First-principles data

| Compound | Space group | System | Functional | Remark | Volume [Å³ per atom] | experiment |
|---|---|---|---|---|---|---|
| hexagonal Mn6PtAl2 | P-62m, no. 189 | under 10 GPa | PET-OMat-S (machine-learned potential) | - | 11.9 | - |
| rhombohedral KNbO3 | R3m | - | PET-OMAD-S (machine-learned potential) | - | 12.9 | KNbO3 (P4mm): volume 12.98 Å³/atom (diffraction) |
| monoclinic Nb4AlSiC2 | Pm, no. 6 | under 20 GPa | DFT (PBEsol) | - | 12.7 | - |
| α-tin(II) sulfide | Pnma, no. 62 | (100)-plane biaxial strain: +2.4% | DFT-LDA | - | 23.7 | unstrained SnS (Pnma): volume 24.31 Å³/atom (diffraction) |
| orthorhombic Ti2TaMoSi4 | Pmm2, no. 25 | - | MS2 | - | 14.8 | - |
| trigonal CdZnSSe | P3m1, no. 156 | - | PET-OMAD-S (machine-learned potential) | - | 23.5 | - |
| CrF3 | R-3c | no spin | DFT (PBEsol) | - | 11.8 | - |
| tetragonal Ag2CoAl | P4/mmm, no. 123 | - | rev-vdW-DF2 | - | 14.9 | - |
| ice VIII (dihydrogen monoxide) | I41/amd, no. 141 | - | revPBE+D3 | - | 5.7 | volume 6.20 Å³/atom (diffraction) |
| tetragonal BaCaHf2O6 | P4/mmm, no. 123 | - | BLYP | - | 14.8 | - |
| monoclinic TiPtSi2 | P21/m, no. 11 | (001)-plane biaxial strain: +2.25% | PET-MAD-S 1.6 (machine-learned potential) | doubtful: it relaxed to a cell whose proportions differ from the given one's by over 8% | 16.6 | - |
| orthorhombic CdSnZn2O4 | Imm2, no. 44 | - | DFT (PBEsol) | - | 15.9 | - |
| monoclinic Sr2HfZrN4 | C2/m, no. 12 | - | PET-OMat-S (machine-learned potential) | - | 14.6 | - |
| tetragonal Ni6InAs | P4/mmm, no. 123 | (001)-plane biaxial strain: -0.5% | DFT (PBE) | - | 12.3 | - |
| tetragonal SnPbSeTe | P4/mmm, no. 123 | [001] axis strained uniaxially by +3% | DFT (PBEsol) | - | 30.7 | - |
| orthorhombic In4B4As3Bi5 | Pmm2, no. 25 | - | r2SCAN meta-GGA | doubtful: it relaxed to a cell whose proportions differ from the given one's by over 8% | 26.0 | - |
| monoclinic Sn2HfRuO6 | C2/m, no. 12 | - | DFT (PBE) | - | 13.2 | - |
| orthorhombic K2CoTiO4 | Pmm2, no. 25 | - | DFT (PBEsol) | - | 11.9 | - |
| tetragonal PtNiSi2 | P4mm, no. 99 | [100] axis strained uniaxially by +2% | r2SCAN meta-GGA | - | 13.1 | - |
| Ta2Mo2TiC5 | I4/mmm | - | r2SCAN meta-GGA | - | 10.7 | - |
| tetragonal Ba2ZrSnO6 | P4/mmm, no. 123 | - | DFT (PBE) | - | 14.9 | - |
| 8H-SiC | P63mc | +1.5% biaxial strain in the (0001) plane | CHGNet 0.3.0 (machine-learned potential) | - | 10.7 | unstrained SiC (8-layer polytype, P63mc): volume 10.34 Å³/atom (diffraction) |
| rhombohedral In2Al3P2As3 | R3m, no. 160 | under 2 GPa | r2SCAN meta-GGA | - | 23.4 | - |
| rhombohedral MnCoPt4Al2 | R-3m, no. 166 | under 10 GPa | PET-OMat-S (machine-learned potential) | - | 13.7 | - |
| Sn2SSe | Pmm2 | +0.75% uniaxial strain along [001] | DFT (PBE) | - | 27.0 | - |
| trigonal Ga3Al3P5Sb | P3m1, no. 156 | - | PET-OMat-S (machine-learned potential) | - | 22.2 | - |
| rhombohedral Ga7P4As2Sb | R3m, no. 160 | [0001] axis strained uniaxially by -0.75% | DFT (PBE) | - | 22.8 | - |
| Ti | Fm-3m | - | DFT-LDA | - | 16.1 | Ti (P63/mmc): volume 17.66 Å³/atom (diffraction) |
| ZrTa2C3 | P-3m1 | +3.6% biaxial strain in the (0001) plane | r2SCAN meta-GGA | - | 12.3 | - |
| tetragonal LaMnPb2 | I4/mmm, no. 139 | - | DFT (PBE) | not the ground state | 27.8 | - |
| orthorhombic ordered Sn0.5Ge0.5Se | Pmn21, no. 31 | - | DFT-LDA | - | 23.7 | - |
| trigonal MgZn5O6 | P3m1, no. 156 | (0001)-plane biaxial strain: -1% | DFT (PBEsol) | - | 11.7 | - |